Calculated properties

LDA predicts that trigonal NaInSe2 (sodium indium selenide) [No. 164] ((0001) in-plane biaxial strain of -3%) has a V/N of 21.9 Å³ per atom. In experiments on unstrained NaInSe2 (R-3m), the volume is 23.79 Å³/atom (diffraction). HSE gives Ge3Si2 [R-3m] (+1.5% biaxial strain in the (0001) plane) a V/N of 22.3 Å³ per atom. SevenNet-0 (machine-learned potential) gives SrAgIn2Sn [I4mm] a V/N of 28.1 Å³ per atom. GGA-PBEsol predicts that tetragonal BaHgAsH [No. 129] ((001) in-plane biaxial strain of -1.5%) has a V/N of 21.6 Å³ per atom. vdW-DF3-opt2 gives cubic ZrRuNiAl intermetallic [No. 216] a V/N of 14.8 Å³ per atom. r²SCAN gives SrNi2SiGe [Fmm2] a V/N of 17.3 Å³ per atom. HSE predicts that Cs2MgI2Cl2 [I4/mmm] has a V/N of 38.0 Å³ per atom. r²SCAN gives tetragonal Ta2NbNi intermetallic [No. 123] a V/N of 16.1 Å³ per atom. TM gives antiferroelectric KCN a V/N of 21.8 Å³ per atom. r2SCAN+SOC predicts that orthorhombic La2Cu intermetallic [No. 58] has a V/N of 31.9 Å³ per atom. HSE gives cubic MgHfIr2 intermetallic [No. 225] a V/N of 15.9 Å³ per atom. rSCAN gives InGaSb [P63/mmc] a V/N of 24.4 Å³ per atom.